| Formula | Space group | Theory | Remark | Result | experiment |
|---|---|---|---|---|---|
| LuScO3 | P63cm | HSE06 hybrid DFT | - | calculated minimum direct band gap 4.71 eV; calculated fundamental gap including spin–orbit effects 4.69 eV; calculated smallest direct gap including spin–orbit coupling (SOC) 4.69 eV | - |
| TiAs2O7 | C2/c | HSE06 hybrid DFT | - | calculated minimum direct band gap 4.81 eV; calculated fundamental gap including spin–orbit effects 4.58 eV | - |
| FeRuTe4 | P2/m | HSE06 hybrid DFT | - | calculated minimum direct band gap 1.54 eV; calculated fundamental gap including spin–orbit effects 1.01 eV; calculated smallest direct gap including spin–orbit coupling (SOC) 1.49 eV | - |
| SrZnAsF | P4/nmm | HSE06 hybrid DFT | - | calculated minimum direct band gap 1.51 eV; calculated fundamental gap including spin–orbit effects 1.43 eV | - |
| trigonal Br6 In1 Tl1 Zr1 | P-31c | r²SCAN+rVV10 | - | calculated minimum direct band gap 2.17 eV; calculated fundamental gap including spin–orbit effects 2.05 eV | - |
| rhombohedral Cl6 In2 K1 Pu1 | R3 | HSE06 hybrid DFT | - | calculated minimum direct band gap 3.48 eV | - |
| trigonal Ag1 F6 K1 Te1 | P3 | r2SCAN meta-GGA | - | calculated minimum direct band gap 4.06 eV; calculated fundamental gap including spin–orbit effects 3.78 eV | - |
| orthorhombic Mn1 S4 Sn1 Zn1 | Imma | HSE06 hybrid DFT | - | calculated minimum direct band gap 0.71 eV | - |
| LiTl2CoF6 | Immm | HSE06 hybrid DFT | - | calculated minimum direct band gap 2.07 eV; calculated fundamental gap including spin–orbit effects 1.96 eV | - |
| rhombohedral PbGeO3 (lead metagermanate) | R-3 | HSE06 hybrid DFT | - | calculated minimum direct band gap 4.09 eV; calculated fundamental gap including spin–orbit effects 3.72 eV; calculated smallest direct gap including spin–orbit coupling (SOC) 3.95 eV | PbGeO3 (phase not stated): optical gap 3.94 eV (powder, nanostructure, flower-like microstructures of nanorods 100-300 nm wide, optical absorption edge) |
| triclinic As1 Br5 Cl6 | P-1 | HSE06 hybrid DFT | - | calculated minimum direct band gap 2.12 eV; calculated fundamental gap including spin–orbit effects 1.99 eV | - |
| monoclinic Cl2 I1 Mn1 Rb1 | P21/m | HSE06 hybrid DFT | - | calculated minimum direct band gap 5.14 eV; calculated fundamental gap including spin–orbit effects 4.93 eV | - |
| tetragonal Ba1 Mg1 S2 | P4/nmm | r²SCAN+rVV10 | - | calculated minimum direct band gap 2.83 eV | - |
| triclinic Ca2 Mo3 O8 | P-1 | HSE06 hybrid DFT | - | calculated minimum direct band gap 1.74 eV | - |
| C6H7AuN4 | P-1 | r²SCAN+rVV10 | - | calculated minimum direct band gap 3.92 eV; calculated fundamental gap including spin–orbit effects 3.78 eV | - |
| La(SO4)(OH) | P21/c | HSE06 hybrid DFT | - | calculated minimum direct band gap 7.45 eV; calculated fundamental gap including spin–orbit effects 7.24 eV | optical gap 5.18 eV (powder, direct-gap extrapolation, UV-vis absorption), optical gap 5.18 eV (powder, direct-gap Tauc exponent, UV-vis absorption) |
| rhombohedral Cl1 Ra2 Sb1 | R-3m | r²SCAN+rVV10 | - | calculated minimum direct band gap 1.26 eV; calculated fundamental gap including spin–orbit effects 1.07 eV | - |
| rhombohedral B2 Ba1 O7 Sb2 | R32 | GW (G0W0 from r²SCAN) | - | calculated minimum direct band gap 5.10 eV; renormalisation factor Z at the valence-band maximum 0.79; quasiparticle residue at the bottom of the conduction band 0.82; calculated fundamental gap including spin–orbit effects 4.52 eV; calculated smallest direct gap including spin–orbit coupling (SOC) 4.98 eV | - |
| rhombohedral Cl8 Mn2 Pu1 Rb1 | R32 | HSE06 hybrid DFT | - | calculated minimum direct band gap 3.37 eV | - |
| monoclinic Cr2S3 (chromic sulfide) | P21/m | HSE06 hybrid DFT | - | calculated minimum direct band gap 2.07 eV | Cr2S3 (R-3): band gap 0.98 eV (powder, UV-Vis absorption) |
| C16H15NO5S | P-1 | HSE06 hybrid DFT | - | calculated minimum direct band gap 3.66 eV; calculated fundamental gap including spin–orbit effects 3.66 eV | - |
| rhombohedral Cr1 O8 V3 Zn2 | R-3 | HSE06 hybrid DFT | - | calculated minimum direct band gap 2.93 eV | - |
| trigonal Br6 Cd1 Dy1 Rb1 | P-31c | HSE06 hybrid DFT | 4f levels left out | calculated minimum direct band gap 4.67 eV | - |
| triclinic Br6 Cs1 Mn1 Se1 | P1 | HSE06 hybrid DFT | - | calculated minimum direct band gap 1.16 eV | - |
| Bi2MnGeS6 | R3 | r2SCAN meta-GGA | - | calculated minimum direct band gap 0.67 eV; calculated fundamental gap including spin–orbit effects 0.57 eV | - |
| cubic GeF4 (tetrafluorogermane) | I-43m | HSE06 hybrid DFT | - | calculated minimum direct band gap 8.26 eV; calculated fundamental gap including spin–orbit effects 7.93 eV | - |
| trigonal K6 O1 Po2 | P-3m1 | HSE06 hybrid DFT | - | calculated minimum direct band gap 2.10 eV; calculated fundamental gap including spin–orbit effects 1.56 eV; calculated smallest direct gap including spin–orbit coupling (SOC) 1.56 eV | - |
| monoclinic F5 Pu2 | C2/c | HSE06 hybrid DFT | - | calculated minimum direct band gap 1.52 eV | - |
| cubic Ge1 In7 Ir1 O8 | F-43m | GW (G0W0 from r²SCAN) | - | calculated minimum direct band gap 1.57 eV; renormalisation factor Z at the valence-band maximum 0.77; quasiparticle residue at the bottom of the conduction band 0.81; calculated fundamental gap including spin–orbit effects 1.47 eV; calculated smallest direct gap including spin–orbit coupling (SOC) 1.47 eV | - |
| tetragonal Ba1 F11 Tc2 | I4/mcm | HSE06 hybrid DFT | - | calculated minimum direct band gap 0.64 eV | - |
| Ra2BiScO6 | Fm-3m | r2SCAN meta-GGA | - | calculated minimum direct band gap 2.16 eV; calculated fundamental gap including spin–orbit effects 2.18 eV | - |
| Rb2Ag2PaTe4 | C2/m | HSE06 hybrid DFT | - | calculated minimum direct band gap 1.31 eV | - |